Computed values

In experiments on bulk O4 Ta1 Y1 (phase not stated), the optical gap is 5.0 eV (luminescence excitation spectrum). DFT (PBEsol) predicts that the tetragonal O4 Ta1 Y1 (110) surface in I4₁md (4.9 Å thick layer) has a theoretical band gap Eg of 4.35 eV.

HSEsol gives a (110) film of Mg2AuAg (about 9 Å thick, with Cu for the outermost Ag) a theoretical band gap Eg of 0.00 eV.

hybrid DFT (HSE06) gives the trigonal Co1 Fe5 (112̄0) surface in P3̄m1 (4.0 Å thick layer) a theoretical band gap Eg of 0.00 eV.

PBEsol+SOC predicts that hexagonal Al3 Os1 U2 in P6₃/mmc has a theoretical band gap Eg of 0.00 eV.

DFT (PBEsol) gives the rhombohedral Al3 Co3 Ni1 (112̄0) surface in R3m (6.6 Å thick layer) a theoretical band gap Eg of 0.00 eV.

hybrid DFT (HSE06) gives tetragonal Be1 Ge1 Na2 Se4 in I4̄ a theoretical band gap Eg of 3.06 eV.

r²SCAN+D3(BJ) gives monoclinic Al2 Ba2 Ga2 S1 Se7 in Cm a theoretical band gap Eg of 2.43 eV.

hybrid DFT (HSE06) gives the tetragonal O1 V1 (001) surface in P4/nmm (17.9 Å thick layer) a theoretical band gap Eg of 0.00 eV.

r²SCAN+rVV10 predicts that the orthorhombic Te1 Ti1 (010) surface in Pnma (11.0 Å thick layer) has a theoretical band gap Eg of 0.00 eV.

HISS gives a slab model of the (112̄0) surface of Ag1 Hf1 Zn1 (roughly 9 Å in thickness, outermost Ag sites occupied by Au) a theoretical band gap Eg of 0.00 eV.

DFT (PBEsol) predicts that the rhombohedral Fe1 La1 Si2 (112̄0) surface in R3̄m (3.9 Å thick layer) has a theoretical band gap Eg of 0.00 eV.

When bulk Ba1 Cu2 Se2 (Pnma) is measured, the band gap is 1.63 eV (diffuse reflectance). hybrid DFT (HSE06) gives the orthorhombic Ba1 Cu2 Se2 (001) surface in Pnma (21.3 Å thick layer) a theoretical band gap Eg of 1.63 eV.

vdW-DF3-opt1 gives Ti5Co6Ni in Immm a theoretical band gap Eg of 0.00 eV.

hybrid DFT (HSE06) predicts that Sc3CoCu2 in Cmmm has a theoretical band gap Eg of 0.00 eV.

MS0 predicts that the tetragonal Au1 Hf1 Nb1 (100) surface in P4/nmm (8.5 Å thick layer) has a theoretical band gap Eg of 0.00 eV.

DFT (LDA) predicts that the (100) surface of KAuTe2 in P4/mbm (16.1 Å film) has a theoretical band gap Eg of 0.80 eV.

HSE12s predicts that orthorhombic Hf3 Ir6 Sc2 Y1 in Immm has a theoretical band gap Eg of 0.00 eV.

PBEsol+DMFT gives the monoclinic Bi1 Rh1 Sr1 (100) surface in P2₁/m (10.9 Å thick layer) a theoretical band gap Eg of 0.00 eV.

HSE03 predicts that AmCl3 in P63/m (remark: doubtful) has a theoretical band gap Eg of 1.99 eV.

As measured, Mn1 O3 Sr1 (4H hexagonal perovskite, P63/mmc) has a band gap of 2.5 eV (film, UV-Vis transmission). hybrid DFT (HSE06) gives cubic Mn1 O3 Sr1 in Pm3̄m (remark: doubtful) a theoretical band gap Eg of 0.47 eV.

hybrid DFT (HSE06) gives cubic As1 Mn1 Mo1 in F4̄3m a theoretical band gap Eg of 0.00 eV.

DFT (PBEsol) gives a 2D sheet of Bi1 Sb1 Se1 Te2 a theoretical band gap Eg of 0.63 eV.

HISS gives tetragonal Cu1 Mg1 Zr4 in P4/mmm a theoretical band gap Eg of 0.00 eV.

hybrid DFT (HSE06) gives the monoclinic Ir1 Si2 Y2 (010) surface in C2/m (6.3 Å thick layer) a theoretical band gap Eg of 0.00 eV.